{"formula": "NaLi₃H₄", "sg": "#47", "xc": "PET-OMat-S (machine-learned potential)", "ΔHf [eV/atom]": -0.34}
{"formula": "Ta₂N₂PCl", "sg": "#7", "case": "biaxial ε∥ = +1%, (010) plane", "xc": "PET-MAD-S 1.6 (machine-learned potential)", "E(ε) − E(0) [meV/atom]": 2.671, "mean in-plane stress σ∥ (positive = tensile) [GPa]": 2.863}
{"formula": "ZrSi3O8", "sg": "R3m", "xc": "PBE", "hole effective mass (harmonic mean over directions) [m_e]": 1.701}
{"formula": "BaSrRu₂O₆", "sg": "#44", "case": "biaxial ε∥ = +2%, (001) plane", "xc": "r2SCAN", "net magnetic moment μ [μB per atom]": 0.40}
{"formula": "TaN", "sg": "P63/mmc", "xc": "PBE", "mean density of states in a window of roughly ±0.2 eV centred on EF [states/eV per atom]": 0.254}
{"formula": "ZrMoN₂", "sg": "#166", "xc": "PBEsol", "mean density of states in a window of roughly ±0.2 eV centred on EF [states/eV per atom]": 0.525, "Fermi-surface average of vF [10⁵ m/s]": 4.951}
{"formula": "Pb₂ZrTiO₆", "sg": "#25", "case": "-1% uniaxial strain parallel to [001]", "xc": "LDA", "effective mass of electrons [m_e]": 0.49}
{"formula": "YAlN₂", "sg": "#156", "xc": "PET-OMat-S (machine-learned potential)", "GH [GPa]": 40.82, "isotropic Young's modulus in the Voigt–Reuss–Hill (VRH) scheme [GPa]": 110.8, "C11 [GPa]": 180.3, "C12 [GPa]": 93.96, "C13 [GPa]": 103.9, "C33 [GPa]": 197.6}
{"formula": "NbZrC₂", "sg": "#129", "xc": "PBE", "remark": "doubtful: it includes the strain energy of another functional's geometry", "ΔHf [eV/atom]": -0.77}
{"formula": "Al₂SeS", "case": "freestanding sheet", "xc": "r2SCAN", "mean 2D Young's modulus [N/m]": 81.59}
{"formula": "YScB₂O₆", "sg": "#148", "case": "biaxial ε∥ = +3%, (0001) plane", "xc": "LDA", "hole effective mass (harmonic mean over directions) [m_e]": 1.604, "E(ε) − E(0) [meV/atom]": 17.10, "mean in-plane stress σ∥ (positive = tensile) [GPa]": 8.875}
{"formula": "Pb₂SeTe", "sg": "#12", "case": "P2/m atomic arrangement with 50% mixed pairs", "xc": "PBE", "energy relative to the R3̄m ordering [meV/atom]": -0.001}
{"formula": "Ti₂CoSi", "sg": "#216", "xc": "RPBE", "volume per atom [Å³/atom]": 14.0}
{"formula": "antiperovskite Sc₃BPb", "xc": "PBE", "ΔHf [eV/atom]": -0.55}
{"formula": "MoRu₉", "sg": "#187", "case": "biaxial ε∥ = -1%, (0001) plane", "xc": "r2SCAN", "calculated band gap Eg [eV]": 0.00}
{"formula": "CoNiSi4", "sg": "P4/mmm", "xc": "PET-MAD-S 1.6 (machine-learned potential)", "volume per atom [Å³/atom]": 12.6}
{"formula": "GeSiN₂O", "sg": "#8", "case": "-1% uniaxial strain parallel to [100]", "xc": "HSE06@PBE", "calculated band gap Eg [eV]": 4.95}
{"formula": "HfZr2TiO8", "sg": "Pmm2", "xc": "HSE06", "calculated band gap Eg [eV]": 3.78}
{"formula": "half-Heusler MgAuSn", "xc": "WC", "calculated band gap Eg [eV]": 0.00}
{"formula": "Pd₃Zn", "sg": "#166", "case": "at the lattice parameters of Cu₃Zn", "xc": "LDA", "average nearest-neighbor distance [Å]": 2.459, "average distance from the Pd site to its 12 nearest neighbors [Å]": 2.545}
{"formula": "C", "case": "sheet, -0.5% biaxial strain in its plane", "xc": "TPSS", "work function φ [eV]": 4.10}
{"formula": "Al2PAs", "sg": "P3m1", "xc": "PET-MAD-S 1.6 (machine-learned potential)", "volume per atom [Å³/atom]": 21.7}
{"formula": "NaLaHf2O6", "sg": "P4/mmm", "xc": "PBE", "GH [GPa]": 85.05, "isotropic Young's modulus in the Voigt–Reuss–Hill (VRH) scheme [GPa]": 218.4, "C11 [GPa]": 323.8, "C12 [GPa]": 64.60, "C13 [GPa]": 99.48}
{"formula": "fluorite-type SiO₂", "sg": "#225", "xc": "optB88-vdW", "calculated minimum direct band gap [eV]": 2.082, "experiment": "SiO2 (P42/mnm): optical gap 8.75 eV (single crystal, 290 K, optical absorption threshold)"}